DFT results

Within GGA-PBEsol, Co2Pd3Ni2 (R3m) is found to have an E_form of 0.1 eV per atom.
A neutral zinc vacancy (V_Zn) in orthorhombic Zn3Ag4 (Cmmm) (28-site supercell, μ_Zn at the Zn-rich limit) was studied in PET-MAD-S 1.6 (machine-learned potential), where its E_form equals 0.7 eV.
Within r2SCAN meta-GGA, the (100) surface of tetragonal Ti4N5 (I4/m) (film thickness 6.6 Å) is found to have an average nearest-neighbor distance of 1.912 Å, a film thickness t from the outermost nuclear positions of 5.989 Å and a shortest interatomic distance of 1.842 Å.
Within r²SCAN+rVV10, a neutral palladium vacancy (V_Pd) in rhombohedral ZnNiPd2Sc4 (R-3m) (32-atom simulation cell) is found to have an average DOS within approximately ±0.4 eV of the Fermi level of 0.679 states/eV per atom.
monoclinic CdCuCsSeS (C2/m) was studied in r2SCAN meta-GGA, where its hole eff. mass (directional harmonic avg.) equals 1.378 m0, its G_H equals 7.65 GPa, its E_VRH equals 20.50 GPa, its Poisson's ratio ν_H in the Hill approximation equals 0.339, its longitudinal wave velocity of the polycrystalline aggregate equals 2.549 km/s and its transverse wave speed c_T in a polycrystalline solid equals 1.257 km/s.
The (100) surface of Na3VBr6 (C2) (10.1 Å film) was studied in GGA-PBEsol, where its net spin moment equals 0.2 μB/atom.
Within GGA-PBEsol, vanadium replacing titanium in orthorhombic RuTi2Sr3O9 (Cmmm) (substitution level 1/4) is found to have an average DOS within approximately ±0.4 eV of the Fermi level of 0.234 states/eV per atom, a spin polarisation of the electronic states near the Fermi level of -6.64 %, a cell spin magnetic moment of 0.998 Bohr magnetons and a highest spin magnetic moment among all atomic sites of 0.315 Bohr magnetons.
The (101) surface of tetragonal Mo5NbTa4 (P4/mmm) (film thickness 9.4 Å) was studied in MVS, where its calculated band gap E_g equals 0.0 eV.
orthorhombic Fe2LaC2 (Fddd) was studied in PET-OMat-S (machine-learned potential), where its mean atomic volume equals 12 Å3/atom.
Within MACE-MPA-0 (machine-learned potential), tetragonal CoTa4Si (I422) is found to have a single-crystal elastic constant C44 of 87.85 GPa, a Poisson's ratio ν_H in the Hill approximation of 0.330, a longitudinal wave velocity of the polycrystalline aggregate of 5.084 km/s, a transverse wave speed c_T in a polycrystalline solid of 2.562 km/s and an elastic-constant Debye temperature T_D of 340.8 K. Experimentally, CoTa4Si (P4/mcc) has a Debye temperature of 346 K (polycrystal, calorimetric, heat capacity at 0.6-10 K).
The (11-20) surface of CaLa2Ir (R-3m) (8.3 Å film) was studied in HSE12+SOC, where its calculated band gap E_g equals 0.0 eV.
The (010) surface of orthorhombic NaO (Immm) (film thickness 19.4 Å) was studied in TASK, where its VBM depth below vacuum equals 3.6 eV.
The (010) surface of GeSi5 (Pmn21) (11.6 Å film, hydrogen-capped) was studied in MS0, where its CBM depth below vacuum equals 3.5 eV.
Within HSE06 hybrid DFT, Ag substituting for Pt (site 1 of 2) in RhPt4Cu7 (P-3m1) (25% Ag) is found to have an average DOS within approximately ±0.4 eV of the Fermi level of 0.354 states/eV per atom.
The (100) surface of tetragonal Ru4TiGe3 (I4/mmm) (film thickness 6.4 Å) was studied in r2SCAN meta-GGA, where its work function equals 4.7 eV.
trigonal Pt2YBaP2 (P-3m1) was studied in GGA-PBEsol, where its frequency of the lowest Γ-point optical mode (negative values denote imaginary frequencies) equals 67.93 cm⁻¹.
Within PET-OMat-S (machine-learned potential), trigonal Mo3W2Ta4 (P-3m1) is found to have an E_form of -0.1 eV per atom.
Magnesium replacing zinc (Mg_Zn) in tetragonal AlZn (P4/mmm) (substitution level 1/16) was studied in GGA-PBEsol, where its average DOS within approximately ±0.4 eV of the Fermi level equals 0.328 states/eV per atom.
Within MACE-MPA-0 (machine-learned potential), triclinic NbMnZn2O6 (P1) is found to have a bulk modulus B of 127 GPa.
orthorhombic NbTa3Cu2Sb6 (Fmm2) was studied in PET-OMAD-S (machine-learned potential), where its bulk modulus B equals 134 GPa.
The (110) surface of tetragonal Ni4Pt4Fe (I4/mmm) (film thickness 11.1 Å) was studied in r²SCAN+rVV10, where its calculated band gap E_g equals 0.0 eV.
The (001) surface of monoclinic CuSr2P2O8 (C2/m) (film thickness 18.8 Å) was studied in r2SCAN meta-GGA (remark: not the ground state), where its net spin moment equals 0.1 μB/atom.
Within r²SCAN+SOC, iridium replacing platinum (Ir_Pt) (next to 6 Al, 2 Ni and 4 Pt) in monoclinic Al2NiPt3 (C2/m) (substitution level 1/18) (remark: doubtful: it includes the strain energy of another functional's geometry) is found to have a substitution energy E_sub of 0.4 eV.
Within DFT-LDA, the (11-20) surface of trigonal Cd3MgSeTe3 (P3m1) (film thickness 4.5 Å) (remark: doubtful: it includes the strain energy of another functional's geometry) is found to have a surface energy of 0.4 J/m^2.